We ran DFT-PBE on NiPd5Te6 (space group P-3m1, trigonal) (under uniaxial strain of -0.75% in the [0001] direction) and found that its a is 4.193 Å, its unit-cell parameter c is 16.87 Å, its crystallographic density D_x is 8.768 g cm⁻³, its nearest-neighbor distance averaged over all atoms is 2.767 Å, its shortest Ni–neighbor distance in the first coordination shell is 2.699 Å and its longest Ni bond length in the first coordination shell is 2.724 Å. When Co2Ni2RuSi10 (space group R3m, rhombohedral) (3 GPa) is calculated with DFT-PBEsol, the a is 3.760 Å, the unit-cell parameter c is 47.38 Å, the crystallographic density D_x is 5.299 g cm⁻³, the nearest-neighbor distance averaged over all atoms is 2.288 Å, the shortest Ni–neighbor distance in the first coordination shell is 2.291 Å and the longest Ni bond length in the first coordination shell is 2.378 Å. When Mg2O5Zn3 (space group R-3m, rhombohedral) is calculated with DFT-PBE, the a is 3.043 Å, the unit-cell parameter c is 37.26 Å, the crystallographic density D_x is 5.415 g cm⁻³, the nearest-neighbor distance averaged over all atoms is 2.143 Å, the shortest Mg–neighbor distance in the first coordination shell is 2.121 Å and the longest Mg bond length in the first coordination shell is 2.140 Å. We ran DFT-PBEsol on Al2GaN6Sc3 (space group C2/m, monoclinic) and found that its a is 9.701 Å, its b is 4.308 Å, its unit-cell parameter c is 6.119 Å, its crystallographic density D_x is 4.702 g cm⁻³, its nearest-neighbor distance averaged over all atoms is 2.123 Å and its β angle of the conventional unit cell is 108.9 °. We ran DFT-PBEsol on BaIr6ScSi4 (space group P6/mmm, hexagonal) and found that its a is 5.583 Å, its unit-cell parameter c is 7.306 Å, its crystallographic density D_x is 12.19 g cm⁻³ and its nearest-neighbor distance averaged over all atoms is 2.548 Å. We ran DFT-PBE on Au4Cu3PdSn4 (space group C2/m, monoclinic) and found that its a is 5.875 Å, its b is 13.19 Å, its unit-cell parameter c is 5.881 Å, its crystallographic density D_x is 11.39 g cm⁻³, its nearest-neighbor distance averaged over all atoms is 2.729 Å and its β angle of the conventional unit cell is 93.36 °. When HfO7SiY2 (space group Cm, monoclinic) is calculated with DFT (LDA), the a is 6.742 Å, the b is 9.066 Å, the unit-cell parameter c is 5.123 Å, the crystallographic density D_x is 5.356 g cm⁻³, the nearest-neighbor distance averaged over all atoms is 1.840 Å and the β angle of the conventional unit cell is 100.6 °. When LiNb2O5 (space group Cmmm) (+2.25% uniaxial strain along [010]) is calculated with DFT-r2SCAN, the a is 4.028 Å, the b is 12.56 Å, the unit-cell parameter c is 3.900 Å, the crystallographic density D_x is 4.590 g cm⁻³, the nearest-neighbor distance averaged over all atoms is 2.072 Å and the shortest Li–neighbor distance in the first coordination shell is 2.776 Å. We ran DFT-PBEsol on AlO6ScY2 (space group P4/mmm, tetragonal) and found that its a is 3.856 Å, its unit-cell parameter c is 7.587 Å, its crystallographic density D_x is 5.090 g cm⁻³ and its nearest-neighbor distance averaged over all atoms is 2.028 Å. We ran DFT-PBE on K2PbSiTe4 (space group C2/m) (-1.5% biaxial strain in the (001) plane) and found that its a is 16.58 Å, its b is 4.152 Å, its unit-cell parameter c is 7.995 Å, its crystallographic density D_x is 5.090 g cm⁻³, its nearest-neighbor distance averaged over all atoms is 3.026 Å and its shortest Te–neighbor distance in the first coordination shell is 2.784 Å. We ran DFT-r2SCAN on SrPd2Ge2 (space group I4/mmm) (at 8 GPa) and found that its a is 4.284 Å, its unit-cell parameter c is 10.06 Å, its crystallographic density D_x is 8.020 g cm⁻³ and its nearest-neighbor distance averaged over all atoms is 2.643 Å. As measured, SrPd2Ge2 (I4/mmm) at ambient pressure has a = 4.42, c = 10.104 Å (powder XRD). We ran DFT-PBE on AsIn4N3 (space group Amm2, orthorhombic) ((010) biaxial strain, ε = -2%) and found that its a is 3.635 Å, its b is 7.757 Å, its unit-cell parameter c is 10.58 Å, its crystallographic density D_x is 6.413 g cm⁻³, its nearest-neighbor distance averaged over all atoms is 2.246 Å and its shortest As–neighbor distance in the first coordination shell is 2.525 Å.